[HSE06] MoTa6 (I4/mmm, No. 139), (001) facet, 11.5 Å film: calculated band gap = 0.00 eV
[HISS] Co3Hf2Mn (R-3m, No. 166): calculated band gap = 0.00 eV
[HSE06] Ga4PdSc5 (P4/mmm, No. 123), (110) facet, 9.4 Å film: calculated band gap = 0.00 eV
[GW (G0W0@r2SCAN)] ClHgTe (P-1, No. 2): calculated band gap = 1.44 eV
[HISS] Ag2GaSr2 (C2/c, No. 15), (100) facet, 20.0 Å film: calculated band gap = 0.00 eV
[LDA] Hf3PbZn2 (P4/mmm, No. 123): calculated band gap = 0.00 eV
[r2SCAN] Nb2Mo4IrRh (Pm): calculated band gap = 0.00 eV
[PBEsol] Rb (I4/mmm, No. 139), (001) facet, 10.7 Å film: calculated band gap = 0.00 eV [expt.: bulk Rb (Im-3m): band gap = 0 eV (a metal, no gap)]
[HSE06] AgInSeTe (R3m, No. 160), (11-20) facet, 4.4 Å film: calculated band gap = 2.55 eV
[vdW-DF2] AgCeSi2 (Cmcm, No. 63): calculated band gap = 0.00 eV
[PBEsol+DMFT] AlMnPt2 (P4/mmm, No. 123), (110) facet, 16.1 Å film (remark: not the ground state): calculated band gap = 0.00 eV
[HSE06] Au3Mg2Ti (P4/mmm, No. 123), (101) facet, 12.1 Å film: calculated band gap = 0.00 eV
[r2SCAN+D4] B2GaP2Sb (P3m1, No. 156), (11-20) facet, 3.6 Å film: calculated band gap = 1.55 eV
[PBEsol] AuCa3Ge2In3 (P-62m, No. 189), (10-10) facet, 19.0 Å film: calculated band gap = 0.00 eV
[HSE06] Ca2Ni3O8 (C2/m, No. 12), (110) facet, 5.0 Å film: calculated band gap = 1.96 eV
[WC] InNScZn (Cmcm, No. 63): calculated band gap = 0.00 eV
[LDA] ordered SnS1.5Se0.5 (C2/m, No. 12): calculated band gap = 0.88 eV
[HSE03] AgBiIn (F-43m, No. 216), (110) facet, 7.2 Å film: calculated band gap = 0.00 eV
[HSE06] K2SCl4Br2 (I4/m), (101) surface, 22.7 Å film: calculated band gap = 2.63 eV
[PBEsol] CaLa2Te3 (P-3m1), (10-10) surface, 11.7 Å film: calculated band gap = 0.00 eV
[HSEsol] MgTe (P4_2/mnm, No. 136): calculated band gap = 3.15 eV [expt.: MgTe (phase not stated): band gap = 3.49 eV]
[HSE03+SOC] SiTe (P-3m1, No. 164), 2D sheet, 4 layers: calculated band gap = 0.00 eV [expt.: bulk SiTe (amorphous): optical gap = 1.24 eV (mobility edge to mobility edge transition, pump-probe reflectivity)]
[HSE06] AgGaInNaTe4 (I-4, No. 82): calculated band gap = 1.00 eV
[MS-B86bl] Au6Pd2Ta (C2/m, No. 12): calculated band gap = 0.00 eV